DFT results

BaPb2Te3 in Immm, orthorhombic | DFT-PBEsol | computed band gap: 1.25 eV
In2B3As2Sb3 in Imm2, orthorhombic | DFT-PBEsol | density of states within about 0.2 eV of the Fermi level: 0.206 states/eV per atom
WMoRu in P4/nmm, tetragonal | HSE12s | computed band gap: 0.00 eV
Ir2CoAl3 in P4/mmm, tetragonal | DFT-PBEsol | density of states within about 0.2 eV of the Fermi level: 0.257 states/eV per atom | spin polarisation near the Fermi level: 6.88 % | shear modulus (Hill average): 130.3 GPa | Young's modulus (Hill average): 328.3 GPa | elastic constant C11: 380.3 GPa | elastic constant C12: 148.6 GPa
ordered Sn0.5Ge0.5S2 in Cmmm, orthorhombic | SevenNet-0 (machine-learned potential) | lowest optical phonon at the zone centre (negative if imaginary): -68.05 cm⁻¹
Sr2NiAgSi6 in Amm2, orthorhombic | DFT-r2SCAN | density: 4.598 g/cm³ | mean distance to the nearest neighbour: 2.532 Å | lattice constant a: 6.116 Å | lattice constant b: 6.077 Å | lattice constant c: 9.918 Å | mean distance from Ag to its 5 nearest neighbours: 2.583 Å
MoNiAl2 in P4/mmm, tetragonal | TM | density of states within about 0.2 eV of the Fermi level: 0.514 states/eV per atom | mean Fermi velocity: 2.751 10⁵ m/s
KAgTe in P-6m2, hexagonal | DFT (LDA) | bulk modulus: 33 GPa
KBaAs in F-43m, cubic | WC | volume: 38.4 Å³ per atom
ordered MgSe0.4Te0.6 in I-4m2, tetragonal, uniaxial [001] strain of +1.6%, laterally clamped | optB88-vdW | energy relative to the unstrained cell: 1.110 meV/atom | uniaxial stress, positive in tension: 0.756 GPa
AgHg2InS4 in I-42m | SOGGA | energy of formation: -0.28 eV per atom
HfV3Ru4 in P4/mmm, tetragonal | AM05 | density of states within about 0.2 eV of the Fermi level: 1.205 states/eV per atom | spin polarisation near the Fermi level: 40.86 % | largest spin moment on one atom: 0.972 μB
ordered ZnSn0.5Si0.5As2 in I-42m, tetragonal | DFT-PBEsol | energy of formation: -0.15 eV per atom
Zr6PdIn in Pm-3, cubic | PET-MAD-S 1.6 (machine-learned potential) | volume: 21.5 Å³ per atom
Ba3Y2S6 in I4/mmm, tetragonal | DFT-r2SCAN | mean electronic relative permittivity: 4.764 | long-wavelength refractive index (mean over directions): 2.183
MoP in Cmcm, orthorhombic | DFT-r2SCAN | volume: 14.0 Å³ per atom [expt.: MoP (P-6m2): volume = 14.35 Å³/atom (diffraction)]
HfPtZn2 in F-43m | DFT (LDA) | bulk modulus: 172 GPa
GdLiO2 in R-3m | DFT-PBEsol | energy of formation: -2.81 eV per atom
Hf2TiSSe5 in P3m1 | DFT (LDA) (remark: doubtful: it includes the strain energy of another functional's geometry) | energy of formation: -1.30 eV per atom
CaYLiS3 in C2/m | DFT-HSE06 | computed band gap: 2.45 eV
La2W4SiGe3C2 in I4mm, +0.8% uniaxial strain along [110] | DFT-PBEsol | density of states within about 0.4 eV of the Fermi level: 0.454 states/eV per atom | energy relative to the unstrained cell: 1.225 meV/atom | uniaxial stress, positive in tension: 3.025 GPa
ordered KTlSe0.5S1.5 in Fmm2, orthorhombic | PET-OMAD-S (machine-learned potential) | bulk modulus: 23 GPa
Ba2Ca2BiTe2Br in I4/mmm, tetragonal | SCAN+rVV10 | volume: 38.1 Å³ per atom
Ga6As5Sb in P3m1, trigonal | LAK (remark: doubtful: it includes the strain energy of another functional's geometry) | energy of formation: -0.40 eV per atom